monoclinic Ba4Ga2O7 [P21/c] was studied in DFT (r2SCAN), where its formation energy equals -2.66 eV per atom. U2Ga3Al [P-6m2] was studied in DFT (r2SCAN), where its formation energy equals -0.34 eV per atom. Within DFT (r2SCAN), SrCaAl4 [F-43m] is found to have a formation energy of -0.31 eV per atom. Within hybrid DFT (HSE06), monoclinic ZrSi2O6 [C2/c] is found to have a formation energy of -3.10 eV per atom. Within r2SCAN+rVV10, orthorhombic HfZn3 [Cmcm] (spin polarization neglected) is found to have a formation energy of -0.24 eV per atom. Within r2SCAN+rVV10, monoclinic Sc4SbTe4 [C2/m] is found to have a formation energy of -1.37 eV per atom. tetragonal AgZn2InTe4 [I-4] was studied in r2SCAN+rVV10, where its formation energy equals -0.42 eV per atom. Within DFT (r2SCAN), Ca4Cu [C2/m] is found to have a formation energy of -0.05 eV per atom. Within hybrid DFT (HSE06), monoclinic Na2Ca3I8 [C2/m] is found to have a formation energy of -1.67 eV per atom. Within DFT (r2SCAN), cubic Co3Al3Si4 [Im-3m] is found to have a formation energy of -0.35 eV per atom. α-NaVO3 was studied in r2SCAN+rVV10, where its formation energy equals -2.52 eV per atom. In experiments on NaVO3 (C2/c), the formation enthalpy is -1145.8 kJ/mol, or -2.3751 eV/atom (298 K). triclinic CrV(P2O7)2 [P1] was studied in r2SCAN+U, where its formation energy equals -2.39 eV per atom. Mn2Co4GaGe [P4/mmm] was studied in DFT (r2SCAN), where its formation energy equals -0.26 eV per atom. Within r2SCAN+D4, orthorhombic ZnGeN2 [Pna21] is found to have a formation energy of -0.38 eV per atom. rhombohedral MnCo3Si4 [R3] was studied in DFT (r2SCAN), where its formation energy equals -0.41 eV per atom. Within DFT (r2SCAN), PrMn2Si2 [I4/mmm] is found to have a formation energy of -0.61 eV per atom. ZrNbTc [P4/nmm] was studied in DFT (r2SCAN), where its formation energy equals -0.30 eV per atom. Sc3CuAl3Ge2 [P-62m] was studied in DFT (r2SCAN), where its formation energy equals -0.68 eV per atom. Within DFT (PBEsol), tetragonal MoB is found to have a formation energy of -0.57 eV per atom. When it is measured, the formation enthalpy is -104 kJ/mol (at 298 K). Within DFT (r2SCAN), CrB-type SrGe [Cmcm] is found to have a formation energy of -0.72 eV per atom. Within hybrid DFT (HSE06), orthorhombic La3BiO7 [Cmcm] is found to have a formation energy of -2.75 eV per atom. Within DFT (r2SCAN), orthorhombic Ba2La2O5 [Pbam] is found to have a formation energy of -3.23 eV per atom. Within DFT (r2SCAN), monoclinic MgCr2Se4 [C2/m] is found to have a formation energy of -1.02 eV per atom. Within DFT (r2SCAN), rhombohedral PrZrN2 [R-3m] is found to have a formation energy of -1.74 eV per atom. Within DFT (r2SCAN), monoclinic Sr2ZnAsN [P21/m] is found to have a formation energy of -1.00 eV per atom. Sm3Ge2Si2 [Immm] was studied in DFT (r2SCAN), where its formation energy equals -0.85 eV per atom. Within r2SCAN+rVV10, AgIn2SbTe2 [I-4m2] is found to have a formation energy of -0.28 eV per atom. Within DFT (r2SCAN), LaPt2B [P6222] is found to have a formation energy of -1.00 eV per atom. tetragonal TiZnAl2 [P4/mmm] was studied in r2SCAN+rVV10, where its formation energy equals -0.42 eV per atom. Experiment gives TiZnAl2 (alloy, Pm-3m) a formation enthalpy of -140 kJ/mol (300 K, direct drop calorimetry). Within OFR2, L11 NiCu is found to have a formation energy of 0.02 eV per atom. Y3Co [Pnma] was studied in DFT (r2SCAN), where its formation energy equals -0.03 eV per atom. Within r2SCAN+rVV10, orthorhombic Cs2CuNbTe4 [Fddd] (spin polarization neglected) is found to have a formation energy of -0.82 eV per atom.